First-principles data

Within SevenNet-0 (machine-learned potential), W2TiB2 (space group P4/mbm) is found to have an elastic tensor component C44 of 86.30 GPa, a Voigt-Reuss-Hill Poisson ratio ν_VRH of 0.362, an aggregate compressional wave velocity VP of 5.386 km/s, a shear sound speed (polycrystalline) of 2.502 km/s and a ΘD (elastic) of 373.2 K. YPdCdGe2 (space group F222) was studied in GGA-PBEsol, where its atomic volume equals 18.9 A^3/atom. Hf2Ta3WC6 (space group P-3m1) was studied in AM05, where its density of electronic states g(E) within roughly 0.4 eV on either side of the Fermi level equals 0.305 states/eV per atom. Sn6SiO8 (space group F-43m) was studied in HSE, where its computed electronic band gap equals 2.21 eV. Within r²SCAN, Ba2SnTe3 (space group P-3m1) is found to have an average electron effective mass of 0.29 m_e. Ge3Si11 (space group I-4m2) was studied in r²SCAN, where its min. optical phonon freq. at Γ (imag. as negative) equals 73.33 cm-1, its isotropic average of the lattice thermal conductivity tensor at room temperature equals 53.35 W/m-K, its basal-plane (⊥ c) lattice thermal conductivity at room temperature equals 65.89 W/m-K and its directionally averaged lattice thermal conductivity at room temperature without isotope scattering equals 59.97 W/m-K. MgZn2O3 (space group I-4m2) (pressure: 5 GPa) was studied in M06-SX, where its computed electronic band gap equals 3.58 eV. When MgZn2O3 (alloy, P63mc) is measured, the band gap is 3.99 eV (film, optical transmission). TaSe2H (space group R3m) was studied in SCAN+rVV10, where its average electron effective mass equals 0.56 m_e. Within MACE-MPA-0 (machine-learned potential), Ti2In2N (space group R-3m) (remark: without LO-TO splitting) is found to have an ω_max(Γ) of 479 cm-1. Within PET-OMAD-S (machine-learned potential), Hg2Zn4S3Se3 (space group P3m1) ([0001] axis strained uniaxially by +2%) is found to have an atomic volume of 22.9 A^3/atom. Within PET-OMAD-S (machine-learned potential), Ag3Al5 (space group Fmm2) is found to have an atomic volume of 16.2 A^3/atom. Within MACE-MPA-0 (machine-learned potential), AgMgCuSe2 (space group P2/c) is found to have a formation energy per atom of -0.47 eV atom⁻¹. BaMgAu2Sn (space group F222) was studied in PET-MAD-S 1.6 (machine-learned potential), where its atomic volume equals 25.5 A^3/atom. Mn2Co3Al (space group Cmmm) (under biaxial strain of +1.5% in the (100) plane) was studied in GGA-PBEsol, where its min. optical phonon freq. at Γ (imag. as negative) equals 146.3 cm-1. Within WC, B2SbAs (space group P-4m2) is found to have an E_mix (ref. BAs and BSb, both F-43m) of 59.30 meV per atom. Within DFT-LDA, PtAlSi (space group F-43m) is found to have a formation energy per atom of -0.78 eV atom⁻¹. Within GGA-PBEsol, NbMoSi4 (space group P4/mmm) is found to have an atomic volume of 13.8 A^3/atom. Zr2HfC3 (space group Immm) was studied in HISS, where its computed electronic band gap equals 0.00 eV. Within r2SCAN+SOC, Ag2Pt5 (space group I4/mmm) is found to have a formation energy per atom of 0.00 eV atom⁻¹. Within GGA-PBEsol, Zr2TiCu (space group P4/mmm) is found to have an atomic volume of 18.1 A^3/atom. PtAu (space group P4/nmm) was studied in SG4, where its computed electronic band gap equals 0.00 eV. In experiments on Au0.5Pt0.5 (alloy), the band gap is 0 eV (metallic, no gap). Within GGA-PBEsol, HfSnO4 (space group I-4m2) (+1.6% biaxial strain in the (110) plane) is found to have an atomic volume of 14.0 A^3/atom. Within GGA-PBEsol, Sc3O (space group R-3c) is found to have a min. optical phonon freq. at Γ (imag. as negative) of 129.1 cm-1, a ρph(300 K) in the ab plane of 135.8 μΩ cm, a c-axis resistivity due to electron-phonon scattering at room temperature of 34.89 μΩ cm, a dimensionless electron–phonon coupling λel-ph of 0.354 and an average distance an electron travels between collisions at room temperature of 2.501 nm. Within DFT-LDA, CaZn4Se4Te (space group Imm2) ([100]–[010] shear strain: +3%) is found to have a computed electronic band gap of 1.06 eV. Within r²SCAN, TaVIn (space group Imma) (remark: without LO-TO splitting) is found to have an ω_max(Γ) of 381 cm-1. Within EAM (force field), Zr8Co2NiPd (space group P422) is found to have an atomic volume of 18.9 A^3/atom. BaZrAg (space group P4/nmm) was studied in optB88-vdW (remark: doubtful: it relaxed to a cell whose proportions differ from the given one's by over 8%), where its computed electronic band gap equals 0.00 eV. Within MACE-MPA-0 (machine-learned potential), Pb3BeN2O (space group P4/mmm) is found to have an atomic volume of 17.3 A^3/atom. Within r²SCAN, CsNaAu2F8 (space group Imm2) (remark: doubtful: it relaxed to a cell whose proportions differ from the given one's by over 8%) is found to have a min. optical phonon freq. at Γ (imag. as negative) of -89.68 cm-1, an ε∞ (isotropic average) of 2.426 and a long-wavelength index of refraction (isotropic average) of 1.558. Within HSE, MgP2 (space group Pna21) is found to have a computed minimum direct band gap of 2.369 eV. InGeO3 (space group P-31m) was studied in r2SCAN+D3(BJ) (remark: doubtful), where its phonon thermal conductivity along the c-axis at room temperature equals 17.46 W/m-K. Within r²SCAN, K2MgZnSTe2 (space group Cm) is found to have a static dielectric constant of 9.2.